Simulation summary

Task: estimate the r2SCAN result for MgHg5S6 [Cm].
Answer: energy of formation -0.46 eV/atom

Task: estimate the HSE06 result for ordered Cd0.5Zn0.5S [P3m1] (in the CdZnSe2 lattice).
Answer: theoretical smallest direct gap 2.175 eV

Task: estimate the LDA result for MgMn4O8 [F-43m].
Answer: density of states within about 0.4 eV of the Fermi level 0.428 states/eV per atom, spin polarisation near the Fermi level -58.03 % and largest spin moment on one atom 2.618 μB

Q: What does r2SCAN give for Ti4PtNi3Si4 [Pm] (+2.4% biaxial strain in the (001) plane, other dimensions held)?
A: The energy relative to the unstrained cell is 19.48 meV/atom and the mean in-plane stress, positive in tension is 9.169 GPa.

Q: What does PBE give for a sheet of SnGeSe2 (+1.2% biaxial strain in its plane) (remark: doubtful: the k-points may have missed a band edge, or a crossing of bands)?
A: The mean electron mass is 0.51 m_e.

Task: estimate the SevenNet-0 (machine-learned potential) result for RbAuC2N2 [R-3].
Answer: bulk modulus 8 GPa

Q: What does HSE06 give for YSc2InN4 [P2/m] (+3% shear strain between [100] and [010])?
A: The theoretical smallest direct gap is 1.823 eV.

Q: What does PBE give for Fe6GaAs [P-6m2] ((0001)-layered antiferromagnetic order)?
A: The lattice constant a is 5.069 Å, the lattice constant c is 4.296 Å, the density is 8.334 g/cm³ and the mean distance to the nearest neighbour is 2.500 Å.

Task: estimate the PBEsol result for Ni6Si2Ge [P-6] (under 20 GPa pressure) (remark: doubtful: the k-mesh, or the interpolation on it, may be too coarse).
Answer: lattice constant a 6.335 Å, lattice constant c 2.616 Å and longest distance from Ni to its first shell of neighbours 2.616 Å

Task: estimate the PBEsol result for ZrO2 [Pca21] ((100) biaxial strain, ε = +1%).
Answer: hole mass (harmonic mean over directions) 1.808 m_e, energy relative to the unstrained cell 2.847 meV/atom and mean in-plane stress, positive in tension 4.046 GPa

Task: estimate the PBE result for Ba2TiSnO6 [Fm-3m] ((001) biaxial strain, ε = +1.6%).
Answer: volume 14.3 Å³/atom

Q: What does r2SCAN+D3(BJ)-ATM give for HfNbTi2O8 [Cmm2] ([100]–[001] shear strain: +4.5%)?
A: The net moment is 0.08 μB/atom.

Task: estimate the LDA result for YScAl2O6 [P-3m1].
Answer: theoretical smallest direct gap 4.189 eV

Task: estimate the GFN1-xTB (tight binding) result for SnC7 [P-43m] (in the GeC7 lattice).
Answer: mean electron mass 0.40 m_e

Q: What does PBE give for α-NaS (uniaxial [1-100] strain of -2%)?
A: The volume is 22.6 Å³/atom.
When unstrained NaS (R-3m) is measured, the volume is 26.23 Å³/atom (diffraction).

Task: estimate the PBEsol result for SrPbTi2S6 [P4/mmm] (under 1 GPa pressure).
Answer: change in volume -1.141 %

Q: What does PBEsol give for Cu2O [Pn-3m] (+3% uniaxial strain along [111])?
A: The lowest optical phonon at the zone centre (negative if imaginary) is 60.75 cm⁻¹.

Q: What does RPBE give for CaPb3 [Pm-3m]?
A: The lowest optical phonon at the zone centre (negative if imaginary) is 31.64 cm⁻¹.

Q: What does PBEsol give for PbZnTe2 [I4/mcm] (at 1 GPa)?
A: The volume is 26.5 Å³/atom.

Q: What does GFN1-xTB (tight binding) give for WMo2ReS8 [Cm] (uniaxial [010] strain of -3%) (remark: doubtful: it relaxed to a cell whose proportions differ from the given one's by over 8%)?
A: The density of states within about 0.4 eV of the Fermi level is 0.229 states/eV per atom, the energy relative to the unstrained cell is 6.144 meV/atom and the uniaxial stress, positive in tension is -3.600 GPa.

Q: What does rSCAN give for SrSnSe3 [P63/mmc] (in the SrSnS3 lattice)?
A: The theoretical band gap is 0.00 eV.

Q: What does WC+SOC give for CsCl-type CoTi?
A: The density of states within about 0.2 eV of the Fermi level is 1.056 states/eV per atom, the mean Fermi velocity is 3.183 10⁵ m/s and the largest spin moment on one atom is 0.813 μB.

Task: estimate the PET-OMAD-S (machine-learned potential) result for In6Al2N7As [Cm].
Answer: shear modulus (Hill average) 44.31 GPa and Young's modulus (Hill average) 118.6 GPa

Q: What does PBE+D3(BJ) give for NbMo3Se8 [Pm]?
A: The density of states within about 0.4 eV of the Fermi level is 0.350 states/eV per atom.

Q: What does PBE+D3(BJ) give for ordered In0.5Ga0.5As [P-4m2] (in the InGaP2 lattice)?
A: The lowest optical phonon at the zone centre (negative if imaginary) is 27.76 cm⁻¹.

Q: What does MACE-MPA-0 (machine-learned potential) give for RuFe4 [Fmmm]?
A: The volume is 12.5 Å³/atom.

Q: What does PBEsol give for a two-dimensional crystal of In6TeS5 (uniaxial ε = +0.75% along the shortest lattice translation)?
A: The energy relative to the unstrained cell is 0.158 meV/atom and the uniaxial stress, positive in tension is 0.405 N/m.

Q: What does GLLB-SC give for beta-Ga2O3?
A: The theoretical smallest direct gap is 4.158 eV.
As measured, it has a smallest direct gap of 4.9 eV (β, ARPES).

Q: What does rSCAN give for FePO4 [Cmcm] (without spin polarization)?
A: The density of states within about 0.4 eV of the Fermi level is 0.786 states/eV per atom.

Task: estimate the LDA result for Cs2Pb2Cl3Br3 [Pmmm] (uniaxial [010] strain of +1.6%).
Answer: mean electron mass 0.20 m_e

Q: What does PBE give for SiO2 [P213]?
A: The static permittivity is 4.0.
When SiO2 (amorphous) is measured, the static permittivity is 3.78 (298 K).

Task: estimate the PBEsol result for CdSO3 [P21/m] (in the PbSO3 lattice).
Answer: lowest optical phonon at the zone centre (negative if imaginary) -70.14 cm⁻¹